| Compound | Space group | System | Method | Remark | Result | experiment |
|---|---|---|---|---|---|---|
| tetragonal HfZr2NbN4 | P4/mmm | (110) face, 9.0 Å film | PBEsol | - | work function 2.46 eV | - |
| orthorhombic CeNiAl4 | Cmcm | - | PET-OMat-S (machine-learned potential) | - | cell volume per atom 17.7 Å3/atom | volume = 18.17 Å³/atom (diffraction) |
| trigonal Zr2Ni4GaSb | P-3m1 | (10-10) face, 10.7 Å film | mTASK | - | work function 2.85 eV | - |
| cubic NiGaSn | F-43m | point defect Ge_Ga, 1 in 8 | vdW-DF3-opt2 | - | density of states within about 0.4 eV of the Fermi energy 0.361 states/eV per atom | - |
| NiAs-type TiSe | P63/mmc | Ga substituting for Ti, 1 in 18 | HSE06 | - | density of states within about 0.4 eV of the Fermi energy 0.459 states/eV per atom | - |
| L12 Mn3Ge | Pm-3m | Co substituting for Mn, 1 in 24 | SevenNet-l3i5 (machine-learned potential) | - | ΔE_sub 0.05 eV | - |
| Al2NAs | P3m1 | Si substituting for N, 1 in 9 | PBEsol | - | density of states within about 0.4 eV of the Fermi energy 0.131 states/eV per atom | - |
| Mn2Ni4Au2N | I4/mmm | - | optB88-vdW | not the ground state; doubtful: it includes the strain energy of another functional's geometry | enthalpy of formation -0.11 eV/atom | - |